{"compound": "CdRe3N6", "space_group": "R3", "method": "GGA-PBE", "formation energy [eV per atom]": 0.22}
{"compound": "orthorhombic CaPbFe₂O₅", "space_group": "#38", "method": "r²SCAN", "formation energy [eV per atom]": -1.90}
{"compound": "tetragonal LaMn₂Si₂", "space_group": "#139", "method": "GGA-PBE", "theoretical density [g/cm^3]": 5.92, "energy above the convex hull of competing phases [meV per atom]": -18, "cohesive energy of the solid [eV per atom]": 4.76, "DOS at the Fermi level [per eV per atom]": 0.66}
{"compound": "trigonal YRh₃In₂", "space_group": "#164", "method": "r²SCAN", "theoretical density [g/cm^3]": 9.95, "cohesive energy of the solid [eV per atom]": 4.92, "DOS at the Fermi level [per eV per atom]": 0.50}
{"compound": "KBaSb", "space_group": "P63/mmc", "method": "optB86b-vdW", "theoretical density [g/cm^3]": 4.37, "energy above the convex hull of competing phases [meV per atom]": -73}
{"compound": "SnP7", "space_group": "R-3", "system": "gap: HSE06, wavelength: 589, thickness: 500", "method": "r²SCAN", "calculated Kane energy parameter of the lowest vertical band-to-band transition [eV]": 1.96}
{"compound": "orthorhombic Hf₂WO₆", "space_group": "#65", "method": "r²SCAN", "remark": "the magnetic order is undecided", "magnetic moment per atom [Bohr magnetons per atom]": 0.11}
{"compound": "orthorhombic Tl₅Nb₂S₄Br₉", "space_group": "#71", "method": "r2SCAN+rVV10", "theoretical density [g/cm^3]": 5.96, "energy above the convex hull of competing phases [meV per atom]": 4, "cohesive energy of the solid [eV per atom]": 3.53}
{"compound": "monoclinic KAlSi₃O₈", "space_group": "#8", "method": "r2SCAN0", "calculated smallest direct band-gap energy Eg,dir [eV]": 9.51, "theoretical density [g/cm^3]": 3.96, "energy above the convex hull of competing phases [meV per atom]": 150, "observed": "KAlSi3O8 (phase not stated): density = 2.56 g/cm³ (orthoclase or microcline not distinguished)"}
{"compound": "rhombohedral lead(II) zirconate (PbZrO₃)", "space_group": "#161", "system": "compare: mixture", "method": "RPBE against the same mixture", "ΔE_RPBE vs. competing-phase mixture [meV per atom]": 27}
{"compound": "half-Heusler magnesium silver antimonide", "method": "r2SCAN+rVV10", "rigidity modulus [GPa]": 19, "Young's modulus of elasticity [GPa]": 51, "observed": "MgAgSb (I-4c2): Young's modulus = 55 GPa (polycrystal, nanostructure, indentation)"}
{"compound": "monoclinic cesium orthomolybdate (Cs₂MoO₄)", "space_group": "#12", "method": "GGA-PBE", "atomic volume [Å^3/atom]": 24.4, "observed": "Cs2MoO4 (Pnma): volume = 23.15 Å³/atom (diffraction)"}
{"compound": "monoclinic CrSI", "space_group": "#11", "method": "r2SCAN+rVV10", "theoretical density [g/cm^3]": 4.58, "energy above the convex hull of competing phases [meV per atom]": 70, "cohesive energy of the solid [eV per atom]": 3.56}
{"compound": "tetragonal IrTeBr", "space_group": "#131", "method": "r2SCAN+rVV10", "theoretical density [g/cm^3]": 8.31, "cohesive energy of the solid [eV per atom]": 4.13, "DOS at the Fermi level [per eV per atom]": 0.12}
{"compound": "TiSiO4", "space_group": "I41md", "method": "HSE", "calculated smallest direct band-gap energy Eg,dir [eV]": 3.43, "theoretical density [g/cm^3]": 4.30, "energy above the convex hull of competing phases [meV per atom]": 189}
{"compound": "tetragonal lithium monosilicide (LiSi)", "space_group": "#88", "method": "HSE", "calculated smallest direct band-gap energy Eg,dir [eV]": 0.87}
{"compound": "rhombohedral Ti₃W₂Mo₄C₉", "space_group": "#166", "method": "r²SCAN", "K0 [GPa]": 339}
{"compound": "orthorhombic lithium aluminum disulfide (LiAlS₂)", "space_group": "#26", "method": "r²SCAN", "formation energy [eV per atom]": -1.46}
{"compound": "Cs2ZrO3", "space_group": "Cmcm", "method": "GGA-PBE", "formation energy [eV per atom]": -2.43}
{"compound": "trigonal Li₂HfN₂", "space_group": "#164", "method": "GGA-PBE", "magnetic moment per atom [Bohr magnetons per atom]": 0.00}
{"compound": "orthorhombic Ba₃AlS₄Cl", "space_group": "#62", "method": "HSE06, on r2SCAN+rVV10's cells", "pressure derivative of the energy gap calculated with HSE06 [meV per GPa]": 14, "dE_g/d(ln V) (HSE06) [eV]": -0.64}
{"compound": "Mn2Fe2O5", "space_group": "Cmcm", "method": "r2SCAN+U", "atomic volume [Å^3/atom]": 10.4}
{"compound": "trigonal YbMg₂Sb₂", "space_group": "#164", "method": "GGA-PBE", "formation energy [eV per atom]": -0.68}
{"compound": "K2Mg(CO3)(HCO3)2·H2O", "space_group": "P1", "method": "PBE0", "atomic volume [Å^3/atom]": 12.6}
{"compound": "monoclinic vanadyl arsenate (VO(AsO₄))", "space_group": "#9", "system": "element: Li", "method": "r2SCAN+U", "mean binding energy of lithium atoms occupying interstitial voids [eV per atom]": 3.73, "average Li intercalation voltage [V]": 3.73, "ΔV/V0 on Li insertion [%]": 5.6, "lithium atoms accommodated per host formula unit": 1, "energy of the Li-filled structure relative to competing phases [meV per atom]": -9}
{"compound": "monoclinic K₃P₇S₁₉", "space_group": "#4", "method": "r2SCAN+rVV10", "formation energy [eV per atom]": -0.49}
{"compound": "layered perovskite LiLaNb₂O₇", "space_group": "#119", "method": "r²SCAN", "formation energy [eV per atom]": -3.08}
{"compound": "Gd2MgAu2", "space_group": "P4/mbm", "method": "r²SCAN", "maximum atomic magnetic moment μ_max [Bohr magnetons]": 7.16, "magnetisation μ0M [T]": 1.47, "absolute value of the spin polarization at EF [%]": 1, "energy advantage of parallel spin alignment over the best alternative arrangement [meV per magnetic atom]": 4}
{"compound": "tetragonal platinic bromide (PtBr₄)", "space_group": "#88", "method": "HSE", "calculated energy band gap [eV]": 2.11}
{"compound": "orthorhombic LaHfTa₂N₅", "space_group": "#63", "method": "GGA-PBE", "magnetic moment per atom [Bohr magnetons per atom]": 0.00}
{"compound": "rhombohedral Li₂FeSbO₆", "space_group": "#146", "system": "double counting: following, kelvin: 600", "method": "PBEsol+DMFT at 600 K", "share of the density of states projected onto magnetic ions at the poorer edge of that gap [%]": 17}
{"compound": "orthorhombic CsCd₃AuTe₄", "space_group": "#21", "method": "r2SCAN+rVV10", "calculated energy band gap [eV]": 1.89}